Computed values

Compound & Symmetry & System & Functional & Remark & Result & measured \\
\hline
Na$_{2}$AcLuSe$_{4}$ & P2/m, No. 10 & - & PBEsol & - & transverse sound velocity v$_{t}$ of the polycrystalline aggregate 1.965 km/s; elastic-constant Debye temperature T$_{D}$ 216.7 K & - \\
anti-rutile dititanium nitride & - & - & r2SCAN+SOC & - & cell volume per atom 12.3 Å³/atom & volume 12.37 Å³/atom (diffraction) \\
In$_{4}$GaN$_{5}$ & R$\bar{3}$m, No. 166 & - & HSE06 & without LO-TO splitting & top zone-centre optical mode 604 cm-1 & - \\
Hf$_{2}$TiS$_{5}$Se & Cm, No. 8 & under uniaxial strain of +3% in the [100] direction & rVV10 & without LO-TO splitting & top zone-centre optical mode 324 cm-1 & - \\
Mg3BN3 & P4/mmm & -3% biaxial strain in the (001) plane, other dimensions held & r2SCAN & - & strain-induced change in total energy 21.54 meV per atom; avg. in-plane stress (+ = tension) -11.35 GPa & - \\
Cd$_{2}$Zn$_{4}$S$_{2}$TeSe$_{3}$ & C2, No. 5 & - & PBEsol & - & direction-averaged hole mass m$_{h}$ (harmonic mean) 0.218 m₀; Hill-averaged shear modulus G$_{H}$ 23.63 GPa; Hill-averaged Young's modulus 62.76 GPa; Poisson's ratio (Hill) 0.328; aggregate compressional wave velocity V$_{P}$ 4.179 km/s & - \\
HgZnS$_{2}$ & Pmn2$_{1}$, No. 31 & - & PBEsol & without LO-TO splitting & top zone-centre optical mode 319 cm-1 & - \\
Hf$_{5}$Mo & Cmmm, No. 65 & - & LDA & - & computed band gap 0.00 eV & - \\
PtSi & P4/nmm & - & TM & - & cell volume per atom 14.2 Å³/atom & PtSi (Pnma): volume 14.79 Å³/atom (diffraction) \\
HfRu2As2 & I4/mmm & - & HSE06 & - & enthalpy of formation -0.54 eV atom⁻¹ & - \\
CaRuIrAs$_{2}$ & I$\bar{4}$m2, No. 119 & - & r2SCAN+SOC & - & enthalpy of formation -0.69 eV atom⁻¹ & - \\
CaAuZn$_{2}$Si & I4mm, No. 107 & - & HSE06 & - & density of states within about 0.2 eV of the Fermi energy 0.267 states/eV per atom & - \\
Pt2MgGa & P4/mmm & - & r2SCAN & - & cell volume per atom 15.1 Å³/atom & - \\
TiNb$_{2}$Mn$_{3}$ & P4/mmm, No. 123 & under uniaxial strain of -1% in the [100] direction & PBEsol & - & softest optical mode frequency at q = 0 (negative if unstable) 99.23 cm-1 & - \\
YPt2Cu & I4/mmm & - & r2SCAN & - & computed band gap 0.00 eV & - \\
ZnCdSi$_{2}$P$_{3}$As & P1, No. 1 & - & HSE06 & doubtful: it includes the strain energy of another functional's geometry & enthalpy of formation -0.30 eV atom⁻¹ & - \\
MgZn$_{5}$ & R32, No. 155 & - & rev-vdW-DF2 & - & cell volume per atom 15.7 Å³/atom & - \\
VF3 & Pm-3m & - & PBEsol & - & net magnetic moment μ 0.50 Bohr magnetons per atom & - \\
1T-niobium disulphide & P$\bar{3}$m1, No. 164 & - & PBEsol+DMFT & - & maximum PM-phase persistent d-shell moment 0.167 μB; largest instantaneous d-electron local moment 1.675 μB; m*/m$_{band}$ 1.121 & - \\
carbon diselenide & Cmce, No. 64 & at 1.5 GPa & HSE06+D3 & without LO-TO splitting & top zone-centre optical mode 1333 cm-1 & - \\
BiPSe$_{2}$I$_{2}$ & Pm, No. 6 & - & LDA & - & cell volume per atom 30.6 Å³/atom & - \\
fluorite-type LaH2 & Fm-3m & - & HSE06 & - & enthalpy of formation -0.74 eV atom⁻¹ & formation enthalpy -208 kJ/mol (298 K) \\
Mg$_{3}$Cu$_{2}$Se$_{5}$ & R$\bar{3}$m, No. 166 & - & PBEsol & - & enthalpy of formation -0.67 eV atom⁻¹ & - \\
TiAuAl & F-43m & - & r2SCAN & - & enthalpy of formation -0.53 eV atom⁻¹ & - \\
PbGe$_{3}$ & Cmcm, No. 63 & lattice fixed to that of SnGe$_{3}$ & HSE06 & - & computed band gap 0.00 eV & - \\
PtCu$_{3}$ & Pmmm, No. 47 & - & LDA & - & cell volume per atom 11.9 Å³/atom & - \\
theta-aluminium oxide & - & under uniaxial strain of +1.6% in the [100] direction & r2SCAN & without LO-TO splitting & top zone-centre optical mode 849 cm-1 & unstrained Al2O3 (corundum, R-3c): highest zone-centre phonon 751 cm⁻¹ (ceramic, Raman backscattering) \\
antiperovskite tetramanganese nitride & Pm$\bar{3}$m, No. 221 & at 12 GPa & r2SCAN & - & cell volume per atom 11.4 Å³/atom & Mn4N (Pm-3m) at ambient pressure: volume 11.57 Å³/atom (diffraction) \\
SiC2N4 & Pn-3m & at 2 GPa & HLE16 & - & mean electronic dielectric constant ε$_{∞}$ 2.334; static refractive index n(0) averaged over directions 1.528; birefringence (n$_{e}$ − n$_{o}$) 0.000 & - \\
La$_{2}$LuY$_{3}$Bi$_{6}$ & C2/m, No. 12 & - & WC & - & cell volume per atom 31.8 Å³/atom & - \\
C54 titanium disilicide & - & +2% biaxial strain parallel to (010), zero out-of-plane strain & HISS & - & computed band gap 0.00 eV & unstrained TiSi2 (face-centred orthorhombic, Fddd): band gap 0 eV (a metal, no gap) \\
AgMg2AlTe4 & I-42m & at 1.5 GPa & HSE06 & - & computed band gap 2.78 eV & - \\